{"compound": "trigonal Cu2Rh", "space_group": "P-3m1", "system": "in the unit cell of RhCo2", "method": "DFT (PBEsol)", "near-Fermi-level density of states (DOS, window half-width ≈ 0.2 eV) [states/eV per atom]": 0.752, "mean carrier speed at the Fermi energy [10⁵ m/s]": 4.077, "intraband plasma frequency ωp (isotropic average) [eV]": 6.872, "in-plane Drude plasma frequency [eV]": 7.074, "unscreened plasma frequency along c [eV]": 6.450, "ρ0λ averaged over transport directions [10⁻¹⁶ Ω m²]": 6.957}
{"compound": "BiTe", "space_group": "P63/mmc", "system": "started as wurtzite", "method": "DFT-LDA", "remark": "doubtful", "near-Fermi-level density of states (DOS, window half-width ≈ 0.2 eV) [states/eV per atom]": 0.822}
{"compound": "orthorhombic AlCo", "space_group": "Imma", "observed": "AlCo (ξ): formation enthalpy = -110 kJ/mol, or -0.572 eV/atom", "method": "DFT (PBE)", "ΔEf [eV atom⁻¹]": -0.27}
{"compound": "orthorhombic ordered In0.875Ga0.125P0.5As0.5", "space_group": "Pmm2", "method": "PET-MAD-S 1.6 (machine-learned potential)", "incompressibility [GPa]": 61}
{"compound": "RbLaHf2S6", "space_group": "P4/mmm", "method": "SevenNet-l3i5 (machine-learned potential)", "remark": "without LO-TO splitting", "highest optical phonon frequency at Γ [cm-1]": 445}
{"compound": "Ag9In2Sn", "space_group": "P-3m1", "method": "WC", "near-Fermi-level density of states (DOS, window half-width ≈ 0.4 eV) [states/eV per atom]": 0.290}
{"compound": "monoclinic GaAuCa6", "space_group": "C2/m", "method": "DFT (PBE)", "calculated bandgap [eV]": 0.00}
{"compound": "InAlPAs", "space_group": "R3m", "system": "-1% biaxial strain in the (0001) plane", "method": "AM05", "mh* (harmonic average over directions) [m_e]": 0.160}
{"compound": "tetragonal ZrCo2PbO6", "space_group": "P4/mmm", "method": "SevenNet-0 (machine-learned potential)", "remark": "without LO-TO splitting", "highest optical phonon frequency at Γ [cm-1]": 636}
{"compound": "trigonal GaTlSeTe", "space_group": "P3m1", "system": "-2.4% equibiaxial strain in (0001)", "method": "PBE+D3(BJ)", "out-of-plane strain normal to (0001) [%]": 1.669}
{"compound": "orthorhombic MnSiN2", "space_group": "Pna21", "system": "-1% equibiaxial strain in (010)", "method": "PET-OMat-S (machine-learned potential)", "strain energy [meV/atom]": 1.941, "direction-averaged in-plane stress σip (positive for tension) [GPa]": -2.745}
{"compound": "orthorhombic Cu2NaBr3", "space_group": "Cmcm", "method": "MACE-MPA-0 (machine-learned potential)", "remark": "without LO-TO splitting", "highest optical phonon frequency at Γ [cm-1]": 196}
{"compound": "cubic ordered SrHf0.5Zr0.5O3", "space_group": "Fm-3m", "method": "SevenNet-0+D3(BJ) (machine-learned potential)", "volume [A^3/atom]": 14.3}
{"compound": "rhombohedral IrMo", "space_group": "R-3m", "system": "+1.5% equibiaxial strain in (0001)", "method": "DFT (PBEsol)", "a-axis length [Å]": 2.773, "lattice constant c [Å]": 13.45, "mass density [g cm⁻³]": 16.02, "mean nearest-neighbour distance [Å]": 2.754, "minimum first-shell coordination distance d_min of Ir [Å]": 2.754, "distance from Ir to its farthest first-shell neighbor [Å]": 2.773}
{"compound": "Sb2Se3", "system": "nanosheet", "method": "DFT-LDA", "E_vac − E_VBM [eV]": 5.33}
{"compound": "orthorhombic SnTiPb2O6", "space_group": "Amm2", "system": "strained +3.6% in shear between [010] and [001]", "method": "SevenNet-0 (machine-learned potential)", "strain energy [meV/atom]": 2.888, "τ_shear [GPa]": 1.881}
{"compound": "BP", "system": "nanosheet", "method": "DFT (PBEsol)", "E_vac − E_VBM [eV]": 5.16}
{"compound": "monoclinic GeCO4", "space_group": "C2", "method": "MACE-MPA-0+D3(BJ) (machine-learned potential)", "volume [A^3/atom]": 14.3}
{"compound": "cubic perovskite RuBaO3", "space_group": "Pm-3m", "system": "at a pressure of 6 GPa", "observed": "RuBaO3 (3C cubic perovskite, Pm-3m) at ambient pressure: saturation moment per atom = 0.16 μB", "method": "HSEsol", "net spin moment [μ_B/atom]": 0.40}
{"compound": "1T-TiSe2", "space_group": "P-3m1", "system": "-0.75% biaxial strain in the (0001) plane", "observed": "unstrained TiSe2 (1T, normal (high-temperature) phase, P-3m1): a = 3.527, c = 5.994 Å; unstrained TiSe2 (hexagonal, P-3m1): density = 5.26 g/cm³", "method": "PBE+D3(BJ)", "a-axis length [Å]": 3.455, "lattice constant c [Å]": 5.881, "mass density [g cm⁻³]": 5.620, "mean nearest-neighbour distance [Å]": 2.536, "minimum first-shell coordination distance d_min of Ti [Å]": 2.536, "distance from Ti to its farthest first-shell neighbor [Å]": 2.536}
{"compound": "tetragonal ordered Ba0.5Sr0.5HfO3", "space_group": "P4/mmm", "method": "DFT (PBE)", "remark": "doubtful: it includes the strain energy of another functional's geometry", "ΔEf [eV atom⁻¹]": -3.42}
{"compound": "GeSiO4", "space_group": "Imm2", "method": "rigid-ion Morse (force field)", "volume [A^3/atom]": 19.6}
{"compound": "monoclinic V6CN5", "space_group": "P2/m", "system": "-1% equibiaxial strain in (001)", "method": "DFT-LDA", "near-Fermi-level density of states (DOS, window half-width ≈ 0.4 eV) [states/eV per atom]": 0.767}
{"compound": "monoclinic ordered Zr0.5Ti0.5O2", "space_group": "P2/c", "system": "-1% equibiaxial strain in (010)", "method": "rigid-ion Morse (force field)", "strain energy [meV/atom]": 1.935, "direction-averaged in-plane stress σip (positive for tension) [GPa]": -2.407}